Calculated properties

r2SCAN run on cubic CaSiO₃ perovskite, +3% isotropic strain within the (110) plane finished: volume = 9.5 Å³ per atom; vs experiment: unstrained CaSiO3 (P-1): volume 13.23 Å³/atom (diffraction)
HSE12s run on tetragonal Cd₅ZnNi₄Pd₂ [I4/mmm], external pressure of 6 GPa finished: near-Fermi-level density of states (DOS, window half-width ≈ 0.4 eV) = 0.270 states/eV per atom